Simulation summary

Calculations on Fe8Co3Pt2Ni3 (space group Amm2) (+0.8% biaxial strain in the (100) plane) with PET-OMat-S (machine-learned potential) yield a volume per atom of 12.1 Å³/atom. Calculations on Mg2SnSiN4 (space group I-42m) with DD-r²SCANH yield a calculated band-gap energy of 3.29 eV. With r2SCAN meta-GGA, we obtain for VSiC$_{2}$ (space group P3m1) (+1% uniaxial deformation along [11$\bar{2}$0], cell otherwise fixed) an average nearest-neighbour interatomic distance of 1.905 Å, a min. V–1NN distance of 1.910 Å and a maximum distance from V to its first-shell neighbors of 2.042 Å. Calculations on Pb$_{2}$CdSeTe$_{2}$ (space group I4/mmm) with PET-OMat-S (machine-learned potential) yield a volume per atom of 32.4 Å³/atom. With DFT (PBEsol), we obtain for NbAu (space group P4/mmm) (-1% biaxial strain in the (001) plane) (remark: doubtful) an elastic strain energy of 2.017 meV atom⁻¹. Calculations on Sc6SiC (space group P2/m) with OFR2 (remark: doubtful: the average over energy may be far from the value at the Fermi level itself, and can even change the other way) yield a N(E) within ~0.2 eV of E$_{F}$ of 1.221 states/eV per atom. Calculations on titanium niobium nitride (Ti$_{4}$NbN$_{4}$) (space group I4/m) with r2SCAN meta-GGA yield a bulk elastic modulus of 263 GPa. With rev-vdW-DF2, we obtain for PbZnO2 (space group P4mm) a volume per atom of 17.7 Å³/atom. Calculations on lutetium manganese selenide (LuMn$_{6}$Se$_{8}$) (space group Fm$\bar{3}$m) with BLYP (remark: not the ground state; doubtful: it includes the strain energy of another functional's geometry) yield a formation energy per atom of -0.44 eV atom⁻¹. Calculations on V$_{3}$Se$_{2}$Te$_{4}$ (space group P3m1) with DFT-LDA (remark: doubtful: it includes the strain energy of another functional's geometry) yield a formation energy per atom of -0.38 eV atom⁻¹. With DFT (PBEsol), we obtain for strontium tin hafnium oxide (SrSnHf$_{2}$O$_{6}$) (space group P4/mmm) a volume per atom of 13.9 Å³/atom. With r2SCAN meta-GGA, we obtain for Zn$_{3}$SiGe$_{2}$C$_{3}$S$_{3}$ (space group P31m) (P31m ordered phase, 33% dissimilar pairs) a volume per atom of 14.7 Å³/atom. Calculations on Hf4Nb4Mo (space group I4/mmm) (-2.4% uniaxial strain along [100]) with r2SCAN meta-GGA yield a volume per atom of 19.2 Å³/atom. With HSE12s+SOC, we obtain for Ba$_{5}$Sr$_{3}$Ca$_{2}$Zn$_{2}$ intermetallic (space group I4mm) (I4mm ordered phase, 47% dissimilar pairs) (remark: doubtful: it includes the strain energy of another functional's geometry) a ΔE relative to the Imm2 configuration of -7.474 meV atom⁻¹. Calculations on C$_{26}$H$_{8}$Cl$_{2}$F$_{14}$N$_{2}$O$_{4}$ (space group P$\bar{1}$) with r²SCAN+D3(BJ) (remark: doubtful) yield a directionally averaged hole effective mass (harmonic mean) of 4.896 m₀. Calculations on TiTaCo$_{4}$Ni$_{2}$ intermetallic (space group Pmm2) with DFT-LDA (remark: doubtful) yield a volume per atom of 11.0 Å³/atom. With optB88-vdW, we obtain for calcium copper phosphide (Ca$_{2}$Cu$_{6}$P$_{5}$) (space group I4/mmm) (under biaxial strain of -2.4% in the (001) plane) a calculated band-gap energy of 0.00 eV. Experiment gives unstrained Ca2Cu6P5 (I4/mmm) a band gap of 0 eV (a metal, no gap). With PBEsol+DMFT, we obtain for Mn2Cu3 (space group I4/mmm) (remark: not the ground state) a largest long-lived d-shell local moment in the paramagnetic state of 3.663 μB and a largest instantaneous d-shell magnetic moment of 3.778 μB. Calculations on C$_{6}$H$_{21}$BN$_{3}$P (space group Cc) with HSE06+D3(BJ) yield a formation energy per atom of -0.19 eV atom⁻¹. With r²SCAN50, we obtain for CdZn7O8 (space group P3m1) a calculated band-gap energy of 4.89 eV. Calculations on HoPo (space group I4/mmm) (+1% biaxial strain in the (001) plane) with DFT-LDA yield a calculated band-gap energy of 0.00 eV. With GW (G0W0 from r²SCAN), we obtain for silicon tetrafluoride (space group C2/c) (at the lattice parameters of GeF$_{4}$) a calculated direct band gap of 13.21 eV. Calculations on LaCu$_{3}$Al$_{2}$ intermetallic (space group P6/mmm) (at the lattice parameters of LaAg$_{3}$Al$_{2}$) with r2SCAN meta-GGA yield a calculated band-gap energy of 0.00 eV. With r2SCAN meta-GGA, we obtain for Ba$_{2}$MgSeO$_{6}$ (space group Fm$\bar{3}$m) a calculated band-gap energy of 1.44 eV. With DFT (PBEsol), we obtain for Sr2Ti2Sb2OF2 (space group I4/mmm) (-1% biaxial strain in the (001) plane) a N(E) within ~0.2 eV of E$_{F}$ of 0.393 states/eV per atom, an elastic strain energy of 2.144 meV atom⁻¹ and a mean biaxial stress (tension positive) of -1.666 GPa. Calculations on AuSnSb (space group P-43m) with revTPSS (remark: doubtful) yield a N(E) within ~0.4 eV of E$_{F}$ of 0.339 states/eV per atom. Calculations on In$_{2}$Al$_{4}$As$_{5}$Sb (space group P3m1) with WC yield a calculated band-gap energy of 0.29 eV. Calculations on C$_{2}$H$_{4}$S$_{2}$ (space group Pna2$_{1}$) (at 4.5 GPa) with HSE06+D3 yield a volume per atom of 10.8 Å³/atom. With r2SCAN meta-GGA, we obtain for Ta$_{3}$W$_{13}$ intermetallic (space group Amm2) (at 2.5 GPa) a N(E) within ~0.4 eV of E$_{F}$ of 0.361 states/eV per atom. Calculations on Na2InBiI6 (space group R3) (+1% biaxial strain in the (0001) plane, other dimensions held) with GLLB-SC yield a calculated direct band gap of 2.855 eV. Calculations on Lu$_{3}$ZrRu$_{4}$ intermetallic (space group C2/m) with DFT (PBEsol) yield a lowest optical phonon frequency at Γ (imaginary shown as negative) of 69.07 cm⁻¹. With r2SCAN meta-GGA, we obtain for Hg$_{2}$Mg$_{6}$S$_{7}$Se (space group P3m1) a volume per atom of 23.9 Å³/atom.